1. PbPdSe2O6 (C2/c): HSE06 enthalpy of formation -0.9 eV/atom
2. In2Ga2PSb3 (R-3m, No. 166): r2SCAN+D3(BJ)-ATM enthalpy of formation 0.0 eV/atom
3. MnBSn (P21/m): RPA@r2SCAN enthalpy of formation 0.2 eV/atom
4. iron digermanide (I4/mcm, No. 140): LDA enthalpy of formation -0.2 eV/atom
5. rock-salt LaSb (Fm-3m): PET-OMat-S (machine-learned potential) enthalpy of formation -1.3 eV/atom; vs experiment: formation enthalpy = -261.1 kJ/mol (300 K, direct-reaction isoperibol calorimetry)
6. Li2HfS2Se (C2/m, No. 12): r²SCAN (remark: doubtful: it includes the strain energy of another functional's geometry) enthalpy of formation -1.6 eV/atom
7. TaMo3S4Te4 (Pm, No. 6): r2SCAN+D3(BJ) enthalpy of formation -0.7 eV/atom
8. Y2Pb (P4/nmm, No. 129): PBEsol enthalpy of formation -0.5 eV/atom
9. Zr3Hf2TiGe2P (Ama2, No. 40): PBEsol enthalpy of formation -0.9 eV/atom
10. Ca2Ir2Pb (Immm, No. 71): SCAN (remark: doubtful: it includes the strain energy of another functional's geometry) enthalpy of formation -0.5 eV/atom
11. Sr8Ir4CoPt3 (R3m): LDA (remark: doubtful: it includes the strain energy of another functional's geometry) enthalpy of formation -0.3 eV/atom
12. PtAgCu2 (P2/m, No. 10): LDA enthalpy of formation 0.0 eV/atom
13. Ta4CoNi (Cccm, No. 66): MS-B86bl (remark: doubtful: it includes the strain energy of another functional's geometry) enthalpy of formation -0.2 eV/atom
14. PdNb2Se6 (C2/m, No. 12): SevenNet-0 (machine-learned potential) (remark: doubtful: it includes the strain energy of another functional's geometry) enthalpy of formation -0.6 eV/atom
15. LiCaBN2 (I-4m2): r²SCAN enthalpy of formation -1.1 eV/atom
16. PdAu6Ga (I4/mmm): LDA enthalpy of formation -0.1 eV/atom
17. Mo2NbW5 (Cmmm, No. 65): PET-MAD-S 1.6 (machine-learned potential) enthalpy of formation 0.0 eV/atom
18. AgCd2AlSe4 (I-42m, No. 121): HSE06 enthalpy of formation -0.8 eV/atom
19. Ta3Pt3Cu4 (P3m1): MACE-MPA-0 (machine-learned potential) enthalpy of formation 0.0 eV/atom
20. WCo2 (Fd-3m): PBEsol enthalpy of formation 0.0 eV/atom
21. CaPtS3 (P6_3/mmc, No. 194): MACE-MPA-0 (machine-learned potential) (remark: doubtful: it relaxed to a cell whose proportions differ from the given one's by over 8%) enthalpy of formation -0.8 eV/atom
22. MgSc3O (Pm-3m, No. 221): optB88-vdW (remark: doubtful: it includes the strain energy of another functional's geometry) enthalpy of formation -1.4 eV/atom
23. GdYO4 (Cm, No. 8): r²SCAN enthalpy of formation -3.2 eV/atom
24. CoPd2CuSn4 (P3m1, No. 156): HSE06 (remark: doubtful: it includes the strain energy of another functional's geometry) enthalpy of formation -0.2 eV/atom
25. Zr4GaB (P4/mcc): LDA enthalpy of formation -0.4 eV/atom
26. CaCu2Al (R-3m, No. 166): HSE06 enthalpy of formation -0.3 eV/atom
27. MgY2Ni4Ge3 (P-4m2): PET-OMat-S (machine-learned potential) enthalpy of formation -0.6 eV/atom
28. HfPtSi (P-62m, No. 189): LAK enthalpy of formation -1.1 eV/atom
29. MgY2SiN4 (I-42m, No. 121): SevenNet-0 (machine-learned potential) enthalpy of formation -1.2 eV/atom
30. Pd5Al (P4/mmm): BEEF-vdW (remark: doubtful: it includes the strain energy of another functional's geometry) enthalpy of formation -0.3 eV/atom
31. Sr2CoNbO6 (Fm-3m, No. 225): r²SCAN enthalpy of formation -2.8 eV/atom
32. MgLi2GeSe4 (I-42m, No. 121): PBEsol enthalpy of formation -0.9 eV/atom